Calculated properties

At the PBE+rVV10L level, ReSTe in P6_3mc shows an atomic volume of 20.8 Å3/atom. Experimentally, ReSTe (F-43m) has a volume of 21.11 Å³/atom (296 K, diffraction).